Computed values

ErVO4 (space group I41/amd) was studied in DFT-r2SCAN, where its mass per unit volume equals 6.04 g/cm3 and its energy relative to competing phases equals -160 meV atom⁻¹.
Within r2SCAN+rVV10, Li1 Na1 S1 (space group #62) is found to have a ΔHf of -1.4 eV atom⁻¹.
Li1 Te2 Tm1 (space group #122) was studied in r2SCAN+rVV10, where its mass per unit volume equals 5.03 g/cm3.
Ca2ZrTe4 (space group Cmmm) was studied in r2SCAN+rVV10, where its mass per unit volume equals 4.74 g/cm3, its energy relative to competing phases equals 61 meV atom⁻¹ and its atomisation energy per atom equals 4.41 eV atom⁻¹.
Within DFT-r2SCAN, F5 K2 Ni1 (space group #123) (remark: the magnetic order is undecided) is found to have a maximum local moment m_max of 0.80 Bohr magnetons and a volume magnetization μ0M of 0.00 T.
Cr1 I4 V1 (space group #74) was studied in DFT-HSE06, where its calculated bandgap energy equals 1.5 eV.
Within DD-r2SCANH with spin-orbit coupling, F6 Na1 Rh1 Tl2 (space group #225) is found to have a calculated bandgap energy of 5.8 eV.
F6 H2 Mn1 Ni1 (space group #14) was studied in r2SCAN+U, where its shear modulus equals 22.1 GPa and its Young's modulus equals 50 GPa.
Y2NBr2 (space group P-3m1) was studied in r2SCAN+rVV10, where its ΔHf equals -2.0 eV atom⁻¹.
RhSn4 (space group P4/mmm) was studied in DFT-r2SCAN, where its V/N equals 25 A^3/atom.
Be2 Eu1 Ge2 Li3 (space group #166) was studied in r2SCAN+rVV10, where its mass per unit volume equals 4.27 g/cm3, its atomisation energy per atom equals 3.24 eV atom⁻¹ and its density of states at the Fermi level equals 0.336 per eV per atom.
Within DFT-r2SCAN, lanthanum platinum bismuthide (space group #186) is found to have a net spin moment of 0.0 μB per atom.
Be2 Bi2 O5 (space group #5) was studied in DFT-HSE06, where its calculated bandgap energy equals 2.2 eV.
Within r2SCANh, Cu1 O5 P1 Rh1 (space group #15) is found to have a V/N of 11 A^3/atom.
Cs3Zn4Sb5O18 (space group C2/m) was studied in r2SCAN+rVV10, where its mass per unit volume equals 5.55 g/cm3, its energy relative to competing phases equals 78 meV atom⁻¹ and its atomisation energy per atom equals 4.14 eV atom⁻¹.
Within DFT-PBE, MgPt (space group P213) is found to have a V/N of 16 A^3/atom.
Within DFT-PBE, F1 N1 Sn2 Sr6 (space group #225) is found to have a calculated bandgap energy of 0.0 eV.
In the lab, ScIr (Pm-3m) shows a formation enthalpy of -0.93 eV per atom (give or take 0.031, by direct synthesis calorimetry). B2 ScIr (space group Pm-3m) was studied in DFT-r2SCAN, where its ΔHf equals -1.1 eV atom⁻¹.
Cr1 F4 Rb1 Tl1 (space group #119) was studied in r2SCAN+U, where its V/N equals 20 A^3/atom.
Within DFT-PBE, NaGd3N2F4 (space group P-3m1) is found to have a maximum local moment m_max of 6.86 Bohr magnetons, a volume magnetization μ0M of 0.00 T and an E(lowest non-FM order) − E(FM) of -5 meV per magnetic atom.
Within r2SCAN+U+rVV10, Ca1 Cl6 Fe2 (space group #12) (remark: the magnetic order is undecided) is found to have a maximum local moment m_max of 3.62 Bohr magnetons, a volume magnetization μ0M of 0.00 T and an E(lowest non-FM order) − E(FM) of 0.0 meV per magnetic atom.
Within r2SCANh, Ba1 Hg1 O2 (space group #194) is found to have a ΔHf of -1.7 eV atom⁻¹.
Within r2SCAN+U, Mg4Ni2SiO8 (space group I4/mmm) is found to have an energy relative to competing phases of 40 meV atom⁻¹.
hexagonal Na3Sb (space group P63/mmc) was studied in r2SCAN+rVV10, where its net spin moment equals 0.0 μB per atom.
barium thorium oxide (space group #62) was studied in DFT-HSE06, where its calculated min. direct gap equals 5.54 eV.
Within r2SCAN+D4, AgTaSe3 (space group Cmcm) is found to have a ΔHf of -0.6 eV atom⁻¹.
Within DFT-HSE06, Cu1 F4 Sr1 (space group #140) is found to have a calculated bandgap energy of 5.5 eV.
Hf7 O20 Sn3 (space group #7) was studied in r2SCANh, where its calculated bandgap energy equals 4.6 eV.
LiBeN (space group P21/c) was studied in DFT-r2SCAN, where its calculated bandgap energy equals 3.3 eV.
In the lab, Cs3 Cu8 Se6 (C2/m) shows a volume of 22.98 Å³/atom (diffraction). Within DFT-PBE, Cs3 Cu8 Se6 (space group #12) is found to have a V/N of 23 A^3/atom.
Within DFT-r2SCAN, Na2 O6 Os1 Ru1 (space group #14) is found to have a maximum local moment m_max of 1.28 Bohr magnetons, a volume magnetization μ0M of 0.00 T, an absolute spin polarisation at the Fermi level of 0.0 % and an E(lowest non-FM order) − E(FM) of -126 meV per magnetic atom.
Within DFT-HSE06, Ir1 S2 Tl1 (space group #166) is found to have a calculated min. direct gap of 1.34 eV.